First-principles data

MnCo3Al4 in P4/mmm by DFT (PBEsol) -> lattice parameter along the a axis 2.818 angstrom, cell parameter along the c axis 11.63 angstrom, theoretical density 6.105 g/cm^3, mean distance to the closest neighbouring atom 2.455 angstrom, shortest interatomic contact 2.441 angstrom
Na2Mn3Cl8 in R-3m, rhombohedral, Br_Cl center (3-fold site), 1 of 16 replaced by r2SCAN meta-GGA -> lattice parameter along the a axis 7.443 angstrom, cell parameter along the c axis 19.55 angstrom, ⟨d_NN⟩ (dopant site, 3-fold coordination) 2.685 angstrom, relative change in volume per atom 0.752 %
V4GaSiN2 in P-6m2 by r2SCAN meta-GGA -> lattice parameter along the a axis 2.901 angstrom, cell parameter along the c axis 12.39 angstrom
C6NH6Br3 in P21/m, I substituting for Br (site 1 of 3), 1 in 6 by r2SCAN+D3(BJ) -> lattice parameter along the a axis 8.420 angstrom, cell length b 6.528 angstrom, cell parameter along the c axis 8.507 angstrom, average distance from the impurity site to its closest neighbour 2.100 angstrom, relative change in volume per atom 2.191 %
HfGeSi2O8 in Cmm2, orthorhombic, N_O center (next to 1 Ge, 1 Hf and 1 Si), 1 of 16 replaced by HSE06 hybrid DFT -> lattice parameter along the a axis 6.108 angstrom, cell length b 6.307 angstrom, cell parameter along the c axis 5.816 angstrom, ⟨d_NN⟩ (dopant site, 3-fold coordination) 1.950 angstrom, relative change in volume per atom 0.491 %
Y2TiPt3Al4 in P-4m2 by r2SCAN meta-GGA -> lattice parameter along the a axis 4.116 angstrom, cell parameter along the c axis 11.01 angstrom
rutile SnO2 in P42/mnm by HSE06 hybrid DFT -> lattice parameter along the a axis 4.759 angstrom, cell parameter along the c axis 3.193 angstrom [experimental value: a = 4.738, c = 3.187 Å (tetragonal)]
Cd5HgS2Se4 in P3, trigonal, Sb_S center (next to 3 Cd and 1 Hg), x_Sb = 25% by r2SCAN meta-GGA -> lattice parameter along the a axis 7.454 angstrom, cell parameter along the c axis 7.106 angstrom, ⟨d_NN⟩ (dopant site, 4-fold coordination) 2.743 angstrom, relative change in volume per atom 2.619 %
RbCuCl3 in C2/c, monoclinic by r2SCAN meta-GGA -> lattice parameter along the a axis 12.11 angstrom, cell length b 6.941 angstrom, cell parameter along the c axis 12.37 angstrom
famatinite-type In0.25Ga0.75P in I-42m, tetragonal, Cd_In center, 1 of 4 replaced by r2SCAN meta-GGA -> lattice parameter along the a axis 5.546 angstrom, cell parameter along the c axis 11.16 angstrom, ⟨d_NN⟩ (dopant site, 4-fold coordination) 2.532 angstrom, relative change in volume per atom -0.228 %
YbNi2Si2 in Fmmm by DFT (PBEsol) -> lattice parameter along the a axis 5.497 angstrom, cell length b 5.507 angstrom, cell parameter along the c axis 9.522 angstrom, theoretical density 7.986 g/cm^3, mean distance to the closest neighbouring atom 2.418 angstrom, average distance from Ni to its 4 nearest neighbors 2.272 angstrom
Y8C3NSe4 in R-3m, rhombohedral, P_Se center (site 1 of 2), 1 of 8 replaced by r2SCAN meta-GGA -> lattice parameter along the a axis 7.505 angstrom, cell parameter along the c axis 19.48 angstrom, ⟨d_NN⟩ (dopant site, 6-fold coordination) 2.813 angstrom, relative change in volume per atom -0.122 %
perovskite BiInO3 in Pna2_1, orthorhombic by HSE06 hybrid DFT -> lattice parameter along the a axis 5.940 angstrom, cell length b 5.609 angstrom, cell parameter along the c axis 8.510 angstrom, theoretical density 8.711 g/cm^3, mean distance to the closest neighbouring atom 2.143 angstrom, shortest interatomic contact 2.135 angstrom [experimental value: a = 5.955, b = 5.602, c = 8.386 Å (diffraction, on the paper's own axes)]
SiC2N4 in Pn-3m, cubic, Rh_Si center, 1 of 8 replaced by r2SCAN meta-GGA -> lattice parameter along the a axis 6.704 angstrom, ⟨d_NN⟩ (dopant site, 4-fold coordination) 1.909 angstrom, relative change in volume per atom 2.875 %
In5GaAl3As9 in P1, triclinic, intermediate pair configuration by HSE06 hybrid DFT -> lattice parameter along the a axis 9.354 angstrom, cell length b 11.06 angstrom, cell parameter along the c axis 11.07 angstrom, d_min(Ga–Ga) 5.860 angstrom
Fe in I4/mmm, Pb substituting for Fe, 1 in 36 by DFT (PBEsol) (remark: doubtful: the cells may be in different spin or electronic states, so their differences needn't come from the stated change) -> lattice parameter along the a axis 2.459 angstrom, cell parameter along the c axis 3.465 angstrom, relative change in volume per atom 6.145 %
MgGeP2 in I-42d, Mn substituting for Mg, 1 in 8 by r2SCAN meta-GGA -> lattice parameter along the a axis 5.738 angstrom, cell parameter along the c axis 10.62 angstrom, ⟨d_NN⟩ (dopant site, 4-fold coordination) 2.472 angstrom, relative change in volume per atom -0.604 %
Fe4PdNi7 in P-1, triclinic by r2SCAN meta-GGA -> lattice parameter along the a axis 4.409 angstrom, cell length b 5.037 angstrom, cell parameter along the c axis 6.627 angstrom
Rb2Mg3GeP4 in C222, orthorhombic by r2SCAN meta-GGA -> lattice parameter along the a axis 5.989 angstrom, cell length b 14.33 angstrom, cell parameter along the c axis 5.993 angstrom
Co4Ni in Immm, orthorhombic by DFT (PBEsol) -> lattice parameter along the a axis 2.443 angstrom, cell length b 3.486 angstrom, cell parameter along the c axis 12.22 angstrom, theoretical density 9.396 g/cm^3, mean distance to the closest neighbouring atom 2.433 angstrom, shortest interatomic contact 2.431 angstrom
BaAuIn3 in I4mm, tetragonal by r2SCAN meta-GGA -> lattice parameter along the a axis 4.802 angstrom, cell parameter along the c axis 12.09 angstrom, theoretical density 8.087 g/cm^3, mean distance to the closest neighbouring atom 2.955 angstrom, shortest interatomic contact 2.742 angstrom
W4C3Si in P6_3/mmc, hexagonal by r2SCAN meta-GGA -> lattice parameter along the a axis 3.082 angstrom, cell parameter along the c axis 22.51 angstrom
Nb5V2CN6 in P3m1, trigonal by r2SCAN meta-GGA -> lattice parameter along the a axis 2.916 angstrom, cell parameter along the c axis 19.63 angstrom
IrCo2Ag in R-3m, rhombohedral, Ni_Co center (next to 9 Co and 3 Ir), x_Ni = 6.25% by DFT (PBEsol) -> lattice parameter along the a axis 2.654 angstrom, cell parameter along the c axis 51.35 angstrom, ⟨d_NN⟩ (dopant site, 12-fold coordination) 2.578 angstrom, relative change in volume per atom 0.051 %